First-principles data

Task: estimate the GGA-PBE result for the (100) surface plane of rutile (TiO<sub>2</sub>) (t<sub>film</sub> = 13.9 Å).
Answer: average nearest-neighbour interatomic distance 1.879 Å, geometric slab thickness excluding atomic radii 13.60 Å and shortest interatomic distance d<sub>min</sub> 1.841 Å

Task: estimate the RPBE result for the B20 RuSi (001) surface (t<sub>film</sub> = 4.7 Å) (remark: doubtful: it includes the strain energy of another functional's geometry).
Answer: γ<sub>surf</sub> 1.8 J/m²

Q: What does WC give for the ZnSnCTe (11-20) surface (space group R3m) (t<sub>film</sub> = 3.8 Å)?
A: The γ<sub>surf</sub> is 0.5 J/m².

Task: estimate the HSE06@PBE result for the Te<sub>5</sub>Se (100) surface (space group C2) (t<sub>film</sub> = 17.5 Å).
Answer: IP 5.3 eV

Q: What does GGA-PBE give for In<sub>2</sub>PAs (space group R-3m)?
A: The mean density of states in a window of roughly ±0.4 eV centred on E<sub>F</sub> is 0.488 states/eV per atom.

Q: What does DFT-LDA give for the (110) surface of orthorhombic tridymite (SiO2) (space group C2221) (4.4 Å film) (remark: doubtful: it includes the strain energy of another functional's geometry)?
A: The γ<sub>surf</sub> is 0.6 J/m².
In experiments on SiO2 (phase not stated), the mean surface energy is 0.2577 J/m² (powder, filler surface in air, sum of dispersion and polar components, gravimetric wetting measurement).

Task: estimate the DFT-LDA result for the CuPt-ordered Ga<sub>2</sub>AsSb (11-20) surface (t<sub>film</sub> = 6.4 Å).
Answer: E<sub>vac</sub> − E<sub>CBM</sub> 4.8 eV

Task: estimate the GGA-PBE result for Ni<sub>2</sub>GeSi (space group Pmm2).
Answer: mean density of states in a window of roughly ±0.4 eV centred on E<sub>F</sub> 0.316 states/eV per atom

Task: estimate the GGA-PBE result for neutral Se on the S site (Se<sub>S</sub>) in Mg<sub>2</sub>SSe (space group R-3m) (periodic cell with 28 atoms).
Answer: avg. 1NN radial relaxation around the defect (+ outward, − inward) 0.065 Å and maximum host-atom displacement Δr<sub>max</sub> 0.066 Å

Task: estimate the GGA-PBEsol result for a neutral Mg vacancy in MgZnTe2 (space group P3m1) (36-atom cell, from the pure elements).
Answer: formation energy E<sub>f</sub> 3.4 eV

Q: What does revTPSS give for the PbBr<sub>2</sub> (100) surface (space group P4<sub>2</sub>/mnm) (t<sub>film</sub> = 17.6 Å)?
A: The E<sub>vac</sub> − E<sub>CBM</sub> is 3.9 eV.

Task: estimate the MACE-MPA-0 (machine-learned potential) result for CsRbLiInCl6 (space group F-43m).
Answer: elastic Debye temperature θ<sub>D</sub> 172.0 K

Task: estimate the GGA-PBE result for AlSb (space group F-43m).
Answer: theoretical E<sub>gap</sub> 1.2 eV
In the lab, it shows a band gap of 1.6 eV (300 K).

Q: What does GGA-PBE give for TaPtAl2 (space group I4/mmm)?
A: The mean density of states in a window of roughly ±0.4 eV centred on E<sub>F</sub> is 0.715 states/eV per atom.

Q: What does rSCAN give for the Ga<sub>2</sub>Al<sub>3</sub> (010) surface (space group Immm) (t<sub>film</sub> = 10.3 Å)?
A: The mean density of states in a window of roughly ±0.2 eV centred on E<sub>F</sub> is 0.429 states/eV per atom.

Task: estimate the PBEsol+D3(BJ) result for a free-standing 2D crystal of BiSbTe<sub>3</sub> (space group P2<sub>1</sub>/m) (2 ML).
Answer: E<sub>vac</sub> − E<sub>CBM</sub> 4.2 eV

Task: estimate the rev-vdW-DF2 result for TaW<sub>2</sub>C<sub>3</sub> (space group Pm).
Answer: mean density of states in a window of roughly ±0.4 eV centred on E<sub>F</sub> 0.467 states/eV per atom

Task: estimate the PBE+D3(BJ) result for a neutral Hf-site vacancy (V<sub>Hf</sub>) (site 3 of 3) in Hf<sub>3</sub>TiS<sub>8</sub> (space group P2/m) (periodic cell with 24 atoms) (remark: doubtful: the moment doesn't fit the electron count, so bands are partly filled on this k-mesh).
Answer: cell spin magnetic moment 1.259 μ_B and highest spin magnetic moment among all atomic sites 0.140 μ_B

Task: estimate the DFT-LDA result for Cr<sub>3</sub>Fe<sub>2</sub> (space group C2/m).
Answer: E<sub>form</sub> 0.1 eV/atom

Q: What does GGA-PBE give for Ta<sub>2</sub>Co (space group I4/mcm)?
A: The volume per atom is 16 Å³/atom.
When it is measured, the volume is 15.49 Å³/atom (diffraction).

Q: What does GGA-PBEsol give for the gamma-Y<sub>2</sub>Si<sub>2</sub>O<sub>7</sub> (010) surface (space group P2<sub>1</sub>/c) (t<sub>film</sub> = 16.2 Å)?
A: The γ<sub>surf</sub> is 1.1 J/m².

Task: estimate the GGA-PBE result for a sheet of GeSe.
Answer: E<sub>vac</sub> − E<sub>CBM</sub> 3.4 eV

Q: What does HSE06@PBE give for Cd<sub>2</sub>SSe (space group P6<sub>3</sub>mc)?
A: The theoretical E<sub>gap</sub> is 1.5 eV.

Task: estimate the GGA-PBE result for a Sn substitutional on In (Sn<sub>In</sub>) in YSc<sub>2</sub>InN<sub>4</sub> (space group I-4m2) (on 1 of 4 sublattice sites).
Answer: substitution energy E<sub>sub</sub> 0.6 eV